How well do first-principles methods describe LaIr2Ge2 (P4/nmm)?

### Lattice constant a
| source | value | notes |
|---|---|---|
| expt. | 4.273 Å | CaBe2Ge2 type |
| r2SCAN | 4.289 Å | calculated |

### Lattice constant c
| source | value | notes |
|---|---|---|
| expt. | 10.134 Å | CaBe2Ge2 type |
| r2SCAN | 10.17 Å | calculated |

### Band gap
| source | value | notes |
|---|---|---|
| expt. | 0 eV | a metal, no gap |
| r²SCAN-L | 0.00 eV | calculated |
| SOGGA | 0.00 eV | calculated |
| OFR2 | 0.00 eV | calculated |
| PBEsol | 0.00 eV | calculated |
| r2SCAN | 0.00 eV | calculated |
| r²SCAN+rVV10 | 0.00 eV | calculated |
| optB88-vdW | 0.00 eV | calculated |
| HSE06 | 0.00 eV | calculated |
| LDA | 0.00 eV | calculated |